Simulation summary

Cu2P in Fm-3m, no. 225 by r²SCAN => volume 13.5 Å³ per atom
K5Hf12N18 in P2/m by r²SCAN => volume 14.3 Å³ per atom
Ge7O16Po in P2, no. 3 by HSE06 => volume 16.3 Å³ per atom
CoMn8NiPt6 in Cmcm, no. 63 by r²SCAN => volume 14.1 Å³ per atom
Cs5RbPtTe2 in Pm by r2SCAN+rVV10 => volume 45.6 Å³ per atom
AgZnBeAlTe4 in Pc by r2SCAN+rVV10 => volume 27.6 Å³ per atom
uranyl sulphate in C2/m, no. 12 by r2SCAN+rVV10 => volume 14.7 Å³ per atom; vs measured: UO2(SO4) (P21/c): volume = 15.08 Å³/atom (diffraction)
Bi8Se9 in R-3m, no. 166 by r2SCAN+rVV10 => volume 29.8 Å³ per atom
La2SiTe2 in P2_1/m, no. 11 by r²SCAN => volume 33.5 Å³ per atom
Ag8Ir8O27 in R3m, no. 160 by r²SCAN => volume 11.9 Å³ per atom
CuLiTe in F-43m, no. 216 by r2SCAN+rVV10 => volume 18.6 Å³ per atom
IrO6Sr3 in R-3, no. 148 by r2SCAN+rVV10 => volume 15.8 Å³ per atom
Cl6K3MgNa in R-3c, no. 167 by r2SCAN+rVV10 => volume 25.5 Å³ per atom
barium metastannate in P6_3/mmc, no. 194 by r²SCAN => volume 15.1 Å³ per atom; vs measured: BaSnO3 (Pm-3m): volume = 13.87 Å³/atom (diffraction)
BiK4O16Sr4V3 in P1, no. 1 by r2SCAN+U => volume 16.0 Å³ per atom
Hf2O24SbTi9 in P2, no. 3 by HSE06 => volume 10.7 Å³ per atom